Within HSE06, Ba3O2Se in #164 (on the lattice of Ba3O2S) is found to have a calculated band gap of 2.38 eV. Within LDA, ferroelectric orthorhombic hafnium(IV) oxide (at 5 GPa) is found to have a mean atomic volume of 10.4 A^3/atom. Measurements on HfO2 (P21/c) at ambient pressure find a volume of 11.53 Å³/atom (diffraction). Within BEEF-vdW, Cu4InLi in #216 is found to have a D(E) averaged from about 0.2 eV below to about 0.2 eV above E_F of 0.396 states/eV per atom. Within PET-MAD-S 1.6 (machine-learned potential), Na3KCsH5 in #8 is found to have a highest Γ-point phonon frequency of the simulation cell of 845.1 cm⁻¹.